DFT results

When PtNiSi [P4/nmm] is calculated with MACE-MPA-0 (machine-learned potential), the volume is 12.9 Å3/atom.
We ran PET-MAD-S 1.6 (machine-learned potential) on monoclinic ordered Sc0.5Al0.5N [P2/m] and found that its volume is 9.8 Å3/atom.
When monoclinic Ag2CdGeSe2Te2 [C2] (uniaxially strained by +1% along [010]) is calculated with PET-MAD-S 1.6 (machine-learned potential), the volume is 29.2 Å3/atom.
We ran r2SCAN on cubic SrPd4Ag [F-43m] and found that its volume is 18.4 Å3/atom.
When orthorhombic ordered Cd0.5Hg0.25Zn0.25Se0.75S0.25 [Pmm2] is calculated with BEEF-vdW, the volume is 28.0 Å3/atom.
When trigonal CoIn2SnBi [P3m1] is calculated with r2SCAN, the volume is 24.7 Å3/atom.
We ran BEEF-vdW on tetragonal MgIrNiGa [I-4m2] (remark: doubtful: it relaxed to a cell whose proportions differ from the given one's by over 8%) and found that its volume is 14.0 Å3/atom.
We ran PET-MAD-S 1.6 (machine-learned potential) on rhombohedral Al5N2As3 [R3m] and found that its volume is 17.4 Å3/atom.
When tetragonal Sr2CaRuO6 [I4/m] is calculated with SevenNet-l3i5 (machine-learned potential), the volume is 14.1 Å3/atom.
When orthorhombic ordered SbP0.5As1.5Ga [Pmm2] is calculated with PBEsol+D3(BJ), the volume is 25.5 Å3/atom.
We ran r2SCAN on hexagonal MoRu3 [P6_3/mmc] and found that its volume is 14.0 Å3/atom.
When Nb3VP4 [P3m1] is calculated with PBEsol, the volume is 15.2 Å3/atom.
When tetragonal ScRh2NiB [P4/mmm] is calculated with MS0, the volume is 12.9 Å3/atom.
We ran r2SCAN on monoclinic ordered Ga0.25Al0.75P0.25As0.75 [Cm] (-0.5% (010) biaxial strain) and found that its volume is 22.1 Å3/atom.
When LT-TiPtGe (under 5 GPa) is calculated with SevenNet-l3i5 (machine-learned potential), the volume is 17.3 Å3/atom.
We ran HISS on trigonal WTiSi3C5 [P3m1] (uniaxially strained by -1.6% along [11-20]) and found that its volume is 11.1 Å3/atom.
When orthorhombic WPd2 [Immm] is calculated with HSE06, the volume is 14.7 Å3/atom.
When trigonal TiZrTaS6 [P3m1] is calculated with rVV10, the volume is 20.8 Å3/atom.
When trigonal Sn3TeS3Se2 [P3m1] is calculated with optB88-vdW, the volume is 26.5 Å3/atom.
When L12 VIr3 is calculated with HSE12, the volume is 13.6 Å3/atom. Experiment gives VIr3 (Pm-3m) a volume of 13.85 Å³/atom (diffraction).
We ran BEEF-vdW on MgAl2TiO6 [R3] and found that its volume is 9.6 Å3/atom.
We ran BLYP on tetragonal silver monoxide (AgO) [P4_2/mmc] and found that its volume is 16.0 Å3/atom. Experimentally, AgO (C2/c) has a volume of 13.33 Å³/atom (diffraction).
We ran BLYP+D3(BJ) on monoclinic CaGaH5 [P2_1] (+3% (001) biaxial strain) and found that its volume is 10.5 Å3/atom.
We ran r2SCAN on tetragonal HfTaRh6 [P4/mmm] and found that its volume is 14.7 Å3/atom.
We ran PET-OMat-S (machine-learned potential) on tetragonal AlB2P2As [I-4m2] (-1.5% (100) biaxial strain) and found that its volume is 15.0 Å3/atom.
When tetragonal Mg2ScPb [P4/mmm] is calculated with r2SCAN, the volume is 22.5 Å3/atom.
When Ta2AlC MAX phase (-2.4% (10-10) biaxial strain) is calculated with PBEsol, the volume is 13.7 Å3/atom.
We ran PBEsol on stannite CuZn2InS4 (uniaxially strained by +2.4% along [110]) and found that its volume is 20.1 Å3/atom.
When trigonal LaAl2Si2 [P-3m1] (+2% (0001) biaxial strain) is calculated with PBEsol, the volume is 21.7 Å3/atom.
We ran vdW-DF on hexagonal Sb2Te and found that its volume is 37.1 Å3/atom.
We ran r2SCAN+D4 on K4InI3Br2 [C2/m] and found that its volume is 40.8 Å3/atom.
When monoclinic RbPBr6 [C2/m] (+3% (001) biaxial strain) is calculated with MS1, the volume is 38.9 Å3/atom.